We ran r²SCAN on yttrium aluminum garnet (Al₅O₁₂Y₃) and found that its E_f is -3.6 eV/atom. In the lab, it shows a formation enthalpy of -7177 kJ/mol, or -3.719 eV/atom (298 K, calorimetry).
We ran HSE06+D3 on Au₃Ho (space group Pmmn, No. 59) and found that its average volume per atom is 18 Å³/atom. Experimentally, it has a volume of 19.13 Å³/atom (diffraction).
We ran HSEsol on calcite-type CCdO₃ and found that its bulk modulus K is 111 GPa. Measurements on CCdO3 (R-3c) find a bulk modulus of 98 GPa (powder, 295 K, X-ray P-V data to 7.3 GPa).
We ran DFT-LDA on monazite NdO₄P and found that its a is 6.322 Å, its lattice parameter b is 6.887 Å, its lattice parameter c is 8.036 Å and its β angle is 126.27 degrees. Measurements on it find b = 6.956 Å (powder X-ray diffraction, on the paper's own axes).
We ran GGA-PBE on MoPt2-type Pt₂V and found that its net magnetization is 0.0 μ_B/atom.
We ran HSE on Cs₂F₆Hf (space group P-3m1, No. 164) and found that its theoretical smallest valence-to-conduction band separation at the same k-point is 9.37 eV.
When δ-CW is calculated with GGA-PBEsol, the v_L is 7.13 km/s, the speed of sound (shear) is 4.33 km/s and the Debye temp. is 652 K. Experiment gives it a longitudinal speed of sound of 7.04 km/s (ceramic, hot-pressed, 2.8 wt% W2C, about 1% porosity), a transverse speed of sound of 4.3 km/s (ceramic, hot-pressed, 2.8 wt% W2C, about 1% porosity) and a Debye temperature of 621 K (calorimetric, per gram-atom basis, average or preferred value, low-temperature heat capacity).
We ran AM05 on chalcopyrite As₂SnZn (space group I-42d, No. 122) and found that its bulk modulus K is 58 GPa.
We ran HSE06+D3 on B₂CLuNi₂ (space group I4/mmm, No. 139) and found that its average volume per atom is 10 Å³/atom.
When EuKPSe₄ (space group P2₁/m, No. 11) is calculated with r²SCAN, the theoretical smallest valence-to-conduction band separation at the same k-point is 0.21 eV. In experiments on it, the optical gap is 1.88 eV (at an unstated temperature).
We ran AM05 on B19 PdTi and found that its average volume per atom is 15 Å³/atom. Measurements on PdTi (Pm-3m) find a volume of 16.08 Å³/atom (diffraction).
When 211 MAX phase AlCTa₂ is calculated with LAK, the bulk modulus K is 206 GPa. Measurements on it find a bulk modulus of 251 GPa (by compression in a diamond-anvil cell).
We ran BEEF-vdW on Br₂Mg (space group P-3m1, No. 164) and found that its average volume per atom is 29 Å³/atom.
We ran r²SCAN+D3 on Co₂Na₇O₆ (space group C2/c, No. 15) and found that its theoretical band gap E_g is 0.0 eV.
When B₂Co₃Lu (space group P6/mmm, No. 191) is calculated with r²SCAN+rVV10, the cohesion energy is 5.82 eV/atom.
When chalcopyrite CdGeP2 (space group I-42d) is calculated with BLYP, the average volume per atom is 25 Å³/atom. Experiment gives it a volume of 22.15 Å³/atom (diffraction).